Benchmark for Y2Co12P7 (P-6)

Net moment
- calculated, DFT (r2SCAN): 0.435 μB/atom
- lab: 0.1762 μB (saturation moment per atom, powder, 1.4 K, pulsed-field magnetisation up to 56 T)

Lattice constant c
- calculated, DFT (r2SCAN): 3.633 Å
- lab: 3.609 Å (powder X-ray diffraction)

Lattice constant a
- calculated, DFT (r2SCAN): 8.903 Å
- lab: 9.055 Å (powder X-ray diffraction)